Computed values

C$_5$BCl$_2$MnO$_5$ in #43, at 2 GPa by HSE06+D3 → cell volume per atom 15.2 A^3/atom [experiment: C5BCl2MnO5 (Fdd2) at ambient pressure: volume 17.30 Å³/atom (173 K, diffraction)]
Cs2AlF6 in P-3m1, at 15 GPa by BEEF-vdW → cell volume per atom 14.0 A^3/atom